| Compound | Space group | System | experiment | Functional | V/N [Å^3/atom] |
|---|---|---|---|---|---|
| beta-strontium disilicide | - | +2.4% uniaxial strain along [001] | unstrained SrSi2 (I41/amd): volume = 22.63 Å³/atom (diffraction) | GGA-PBEsol | 22 |
| trigonal WMoN2 | P-3m1 | at 16 GPa | - | GGA-PBE | 10 |